Compound & Space group & Case & Functional & Remark & Result & lab value \\
\hline
AsBBi3Ga3 & Cm & - & GGA-PBEsol & - & polycrystalline longitudinal sound velocity 3.579 km s⁻¹; aggregate shear-wave velocity V_S 2.016 km s⁻¹; θ_D from the mean sound velocity 225.1 K & - \\
RbCsZn2P2 & P-3m1 & - & HSE & - & lowest zone-center optical phonon frequency (negative if imaginary) 46.55 cm-1 & - \\
Co2NiPd & P4mm & - & AM05+SOC & - & theoretical energy gap 0.00 eV & - \\
AuBaCu & P-6m2 & - & HSE & - & formation energy from the elements -0.45 eV per atom & - \\
beta-O3Te & - & uniaxial [0001] strain of -1.6% & HSE & - & theoretical energy gap 3.02 eV & unstrained O3Te (VF3-type rhombohedral (phase I, beta-O3Te), R-3c): band gap = 3.25 eV (powder) \\
Hf2PtSe3Te3 & Cm & - & r²SCAN+D3(BJ) & - & formation energy from the elements -0.95 eV per atom & - \\
Ag2AlCu & P4mm & - & PET-MAD-S 1.6 (machine-learned potential) & doubtful: it relaxed to a cell whose proportions differ from the given one's by over 8% & bulk modulus 97 GPa & - \\
AgLu2Pd & P4/mmm & - & HSE03 & - & bulk modulus 83 GPa & - \\
AlB4Mo & Immm & - & LDA & - & theoretical energy gap 0.00 eV & - \\
Cd2HgS2Te & Imm2 & +1.5% biaxial strain parallel to (010) & PET-OMat-S (machine-learned potential) & without LO-TO splitting & maximum zone-center phonon frequency (no LO-TO splitting) 248 cm-1 & - \\
Au2Ga & P63/mmc & - & MS-B86bl & - & N(E) within ~0.2 eV of E_F 0.327 states/eV per atom & - \\
CuF4Rh & Cmmm & - & HSE06+D3(BJ) & doubtful & largest local magnetic moment (spin contribution) 0.797 μ_B & - \\
Zr3Pb & P63/mmc & on the lattice of Zr3Ga & PET-OMAD-S (machine-learned potential) & without LO-TO splitting & maximum zone-center phonon frequency (no LO-TO splitting) 220 cm-1 & - \\
cubic Laves phase Cr2Nb & - & uniaxial [001] strain of +0.8% & r²SCAN & without LO-TO splitting & maximum zone-center phonon frequency (no LO-TO splitting) 407 cm-1 & - \\
InZr2 & P63/mmc & - & PET-OMAD-S (machine-learned potential) & - & C44 40.10 GPa; Poisson's ratio (Hill) 0.305; polycrystalline longitudinal sound velocity 4.599 km s⁻¹; aggregate shear-wave velocity V_S 2.436 km s⁻¹; θ_D from the mean sound velocity 291.1 K & - \\
AsMg2Sb3Sr4 & Cm & - & GGA-PBEsol & - & bulk modulus 37 GPa & - \\
CuGa3P2Te2 & P-4m2 & using the CuIn3P2Te2 cell parameters & PET-MAD-S 1.6 (machine-learned potential) & without LO-TO splitting & maximum zone-center phonon frequency (no LO-TO splitting) 299 cm-1 & - \\
Ca4B2O6BrCl & P3m1 & - & r²SCAN+D3(BJ)-ATM & - & formation energy from the elements -3.04 eV per atom & - \\
B3 BeTe & - & +2.4% biaxial strain parallel to (110) & HSE12s & - & theoretical energy gap 2.57 eV & unstrained BeTe (F-43m): band gap = 2.8 eV \\
Lu2Si2O7 & C2/m & +3% biaxial strain in the (100) plane & r²SCAN & - & unit-cell parameter a 6.627 angstrom; length of lattice vector b 9.096 angstrom; lattice constant c 4.869 angstrom; crystallographic density D_x 6.028 g cm⁻³; avg. NN distance r_NN 1.744 angstrom; shortest center-to-vertex distance in the Si coordination polyhedron 1.626 angstrom & Lu2Si2O7 (C2/m): a = 6.762, b = 8.835, c = 4.711 Å (293 K, X-ray diffraction, on the paper's own axes); unstrained Lu2Si2O7 (thortveitite type, monoclinic, C2/m): density = 6.23 g/cm³ \\
Ba2HfS2Se2 & I4/mmm & - & rVV10+SOC & doubtful & conduction-band effective mass 0.27 m_0 & - \\
GaOSc3 & Pmmm & - & LDA & - & N(E) within ~0.2 eV of E_F 0.558 states/eV per atom & - \\
ordered Sn0.375Si0.125Ge0.5 & Cm & - & GFN1-xTB (tight binding) & - & atomic volume 26.9 Å^3/atom & - \\
MnRhF6 & R-3 & - & RPA@r²SCAN & not the ground state; doubtful: it includes the strain energy of another functional's geometry & formation energy from the elements -2.06 eV per atom & - \\
SrB2HfO6 & R-3c & - & SevenNet-l3i5 (machine-learned potential) & - & C44 23.49 GPa; Poisson's ratio (Hill) 0.324; polycrystalline longitudinal sound velocity 5.493 km s⁻¹; aggregate shear-wave velocity V_S 2.805 km s⁻¹; θ_D from the mean sound velocity 403.4 K & - \\
Ni3Ti5 & P4/mmm & - & GGA-PBEsol & - & lowest zone-center optical phonon frequency (negative if imaginary) 80.66 cm-1 & - \\
Mg3NSb & Pm-3m & 10 GPa & GLLB-SC & - & theoretical energy gap 2.16 eV & Mg3NSb (Pm-3m): smallest direct gap = 1.3 eV (film, 295 K, optical absorption onset) \\
Cd3MgS3Se & P3m1 & +2.4% biaxial strain parallel to (0001) & r²SCAN & - & out-of-plane strain ε_⊥ for the (0001) orientation -2.266 % & - \\
AgGa2Pt2Zn2 & R-3m & - & GGA-PBEsol & - & lowest zone-center optical phonon frequency (negative if imaginary) 56.63 cm-1; ρ_ph(300 K) in the ab plane 8.391 μΩ·cm; 300 K lattice-scattering resistivity along c 39.51 μΩ·cm; total EPC strength λ 0.391; conduction-electron mean free path at 300 K 11.95 nm & - \\
IrPtRuTi & Pmmm & - & GGA-PBEsol & without LO-TO splitting & maximum zone-center phonon frequency (no LO-TO splitting) 221 cm-1 & - \\
Al4GaPSb4 & R3m & - & WC & - & theoretical minimum direct band gap 0.201 eV & - \\
CoFeGaV & F-43m & +1.6% biaxial strain parallel to (001) & N12 & - & theoretical energy gap 0.00 eV & - \\